- ideal β-cristobalite GeO$_2$: HSE calculated direct band gap 5.186 eV [experiment: GeO2 (rutile, P42/mnm): band gap 4.6 eV (single crystal, spectroscopic ellipsometry)]
- IrScSb (P$\bar{6}$2m): LDA formation energy per atom -0.8 eV per atom
- HgPb$_4$S$_5$ (I$\bar{4}$m2): LDA calculated direct band gap 0.867 eV
- In$_2$RuLi (Fm$\bar{3}$m): PBEsol+SOC average volume per atom 17 Å³ per atom [experiment: volume 16.69 Å³/atom (diffraction)]
- AlGaSc$_4$As$_6$ (P3m1): r²SCAN CBM effective mass 0.15 m0
- W$_3$HfC$_2$ (P6$_3$/mmc), +2% biaxial strain in the (0001) plane, other dimensions held: GGA-PBEsol density of states within about 0.4 eV of the Fermi energy 0.772 states/eV per atom, elastic strain energy 18.70 meV per atom, average of the two in-plane principal stresses (tension taken as positive) 11.02 GPa
- VHfSiGeTe$_8$, 2D sheet: GGA-PBE (remark: doubtful) CBM depth below vacuum 4.2 eV
- MgLi (P4/mmm): GGA-PBE bulk resistivity × MFP, c direction 10.16 10⁻¹⁶ Ω m²
- Nb$_2$TiN$_3$ (I4/mmm): MACE-MPA-0 (machine-learned potential) formation energy per atom -1.2 eV per atom
- Ti2Ta2Ru5Ni (P4mm), -1.2% uniaxial strain along [100]: GGA-PBEsol density of states within about 0.2 eV of the Fermi energy 0.715 states/eV per atom, spin polarization P close to the Fermi level -16.37 %, largest single-site spin moment (m$_{max}$) 0.343 μB, elastic strain energy 1.735 meV per atom, σ$_{uniaxial}$ (tensile > 0) -3.135 GPa
- BaCd2CSe (No. 156), +1% biaxial strain in the (0001) plane: GGA-PBEsol average volume per atom 23 Å³ per atom
- BiSbSeTe$_2$ (C2/m), +1.6% biaxial strain in the (100) plane, other dimensions held: r²SCAN+D3(BJ) elastic strain energy 4.778 meV per atom, average of the two in-plane principal stresses (tension taken as positive) 1.473 GPa